Simulation summary

At the HSE06@PBE level, CdPbSe$_{2}$ [Cm] (cell parameters taken from PbCdS$_{2}$) shows a theoretical band gap of 1.18 eV.
According to HSE06@PBE, Al$_{2}$PAs [Cm] ((001)-plane biaxial strain: -1.6%) has a theoretical band gap of 2.07 eV.
At the r2SCAN meta-GGA level, NiCo$_{3}$Ge$_{4}$ [R3] ((0001)-plane biaxial strain: -1.6%) shows a theoretical band gap of 0.00 eV.
According to r2SCAN+rVV10, Al$_{3}$P$_{2}$As [Imm2] has a theoretical band gap of 1.75 eV.
According to DFT (PBEsol), CoNi4Si10 [I4/m] (+1% biaxial strain in the (001) plane) has a theoretical band gap of 0.00 eV.
At the r2SCAN+rVV10 level, Cd$_{2}$SrAs$_{2}$ [P$\bar{3}$m1] shows a theoretical band gap of 0.74 eV.
According to PW91, InScN$_{2}$ [P$\bar{4}$m2] has a theoretical band gap of 1.20 eV.
According to vdW-DF, GaInTe$_{2}$ [I222] has a theoretical band gap of 0.38 eV.
According to r2SCAN meta-GGA, InSc$_{2}$YN$_{4}$ [R3m] ((0001)-plane biaxial strain: -3.6%) has a theoretical band gap of 0.80 eV.
According to DFT (PBEsol), Sr3Si2As4 [C2/c] has a theoretical band gap of 0.78 eV.
According to HSE06@PBE, NbBiBr$_{8}$ [C2/m] ((001)-plane biaxial strain: -1.5%) has a theoretical band gap of 1.50 eV.
At the PBE+D3(BJ) level, 4H-silicon carbide [P6$_{3}$mc] ((10$\bar{1}$0)-plane biaxial strain: +0.5%) shows a theoretical band gap of 2.15 eV. In the lab, unstrained SiC (4H, P63mc) shows a band gap of 3.23 eV (approximate).
According to r2SCAN0, α-Si3N4 [P31c] (+2% biaxial strain in the (0001) plane) has a theoretical band gap of 6.86 eV. When unstrained Si3N4 (P31c) is measured, the optical gap is 5.6 eV (powder, diffuse reflectance edge).
According to HSE06 hybrid DFT, Cd$_{6}$S$_{3}$Se$_{2}$Te [P3m1] ((0001)-plane biaxial strain: +1.5%) has a theoretical band gap of 0.83 eV.
According to vdW-DF-C09, SbB5N6 [Amm2] has a theoretical band gap of 0.00 eV.
At the DFT-LDA level, Si$_{5}$C [I$\bar{4}$m2] (uniaxial strain ∥ [001]: -2%) shows a theoretical band gap of 0.00 eV.
According to DFT (PBE), t-hafnium oxide ((110) biaxial strain, ε$_{∥}$ = +2%, ε$_{⊥}$ = 0) has a theoretical band gap of 4.68 eV. When unstrained HfO2 (phase not stated) is measured, the band gap is 5.6 eV.
At the HSE06@PBE level, rocksalt strontium telluride [Fm$\bar{3}$m] ((001)-plane biaxial strain: +1.6%) shows a theoretical band gap of 2.45 eV. Experimentally, unstrained SrTe (Fm-3m) has a smallest direct gap of 3.6 eV (optical spectroscopy).
According to DFT (PBE), AgSbTi$_{2}$O$_{6}$ [R3] ((0001)-plane biaxial strain: -2.25%) has a theoretical band gap of 2.21 eV.
According to DFT-LDA, VW4Si10 [I4/mmm] (at 2 GPa) has a theoretical band gap of 0.00 eV.
At the PBE0@PBE level, ZnSe (zinc selenide) [P6$_{3}$mc] (cell parameters taken from ZnS) shows a theoretical band gap of 3.68 eV. Experiment gives unstrained ZnSe (wurtzite, P63mc) a band gap of 2.8 eV (300 K, direct).
At the HSE06 hybrid DFT level, GaAuAsCl [I2$_{1}$2$_{1}$2$_{1}$] shows a theoretical band gap of 1.09 eV.
According to PBE0@PBE, h-boron nitride (uniaxial strain ∥ [0001]: -2.4%) has a theoretical band gap of 5.33 eV. When unstrained BN (hexagonal, P63/mmc) is measured, the band gap is 6.0 eV.
According to HSEsol, dolomite-type BaB$_{2}$TiO$_{6}$ has a theoretical band gap of 4.19 eV.